Simulation summary

| Compound | Symmetry | Case | Theory | Volume per atom [Å³/atom] | measured |
|---|---|---|---|---|---|
| InNbO2S2 | Cmmm | - | GGA-PBE | 16.9 | - |
| Tl2SnCl6 | Fm-3m | -3.6% biaxial strain in the (001) plane | r²SCAN | 26.9 | unstrained Tl2SnCl6 (Fm-3m): volume = 27.53 Å³/atom (diffraction) |
| Cu2InAlTe4 | I-4 | - | SevenNet-l3i5+D3(BJ) (machine-learned potential) | 28.3 | - |
| Sc4InN5 | I4/m | -1.6% biaxial strain in the (100) plane | PET-OMat-S+D3(BJ) (machine-learned potential) | 11.3 | - |
| LiAuCu | Imma | - | SevenNet-0 (machine-learned potential) | 16.7 | - |
| NiCu2Al | F-43m | - | revPBE | 12.4 | - |
| Cs2LiAlI6 | P4/mmm | - | GGA-PBEsol | 38.2 | - |
| BeMg3O4 | P3m1 | - | SevenNet-l3i5 (machine-learned potential) | 11.0 | - |
| KAgSiF6 | F-43m | - | PBE+D3(BJ) | 16.0 | - |
| ZrReS2Te2 | P-6m2 | at 0.5 GPa | r2SCAN+rVV10 | 22.7 | - |
| Mn3NiN | P-4m2 | - | GGA-PBEsol | 10.5 | Mn3NiN (Pm-3m): volume = 11.74 Å³/atom (diffraction) |
| Li16Sb2N8O | R-3 | at 3 GPa | PET-OMat-S (machine-learned potential) | 9.5 | - |